Compound & Method & Atomic volume [A^3/atom] & lab value \\
\hline
t-hafnium oxide & revPBE & 11.5 & HfO2 (P21/c): volume 11.53 Å³/atom (diffraction) \\